RbScO2 (P63/mmc): theory against experiment

Lattice constant a. Calculations give 3.259 Å with DFT-r2SCAN, 3.279 Å with DFT-PBE and 3.25 Å with DFT-HSE06. Experiment gives 3.25 Å (β, X-ray diffraction) and 3.251 Å (diffraction).

Lattice constant c. Calculations give 12.8 Å with DFT-r2SCAN, 12.87 Å with DFT-PBE and 12.78 Å with DFT-HSE06. Measurements give 12.79 Å (β, X-ray diffraction) and 12.786 Å (diffraction).

Volume. Calculations give 14.97 Å³/atom with DFT-PBE, 15.05 Å³/atom with PET-OMat-S (machine-learned potential), 14.35 Å³/atom with WC, 14.62 Å³/atom with DFT-r2SCAN, 14.34 Å³/atom with PET-OMAD-S (machine-learned potential), 13.8 Å³/atom with DFT (LDA), 15.07 Å³/atom with SevenNet-l3i5 (machine-learned potential), 14.61 Å³/atom with DFT-HSE06, 14.45 Å³/atom with r2SCAN+rVV10, 14.4 Å³/atom with DFT-PBEsol, 14.67 Å³/atom with PET-MAD-S 1.6 (machine-learned potential), 14.49 Å³/atom with r2SCAN+D3(BJ)-ATM, 14.54 Å³/atom with r2SCANh and 16.19 Å³/atom with PBEsol+U. Experiment gives 14.63 Å³/atom (diffraction).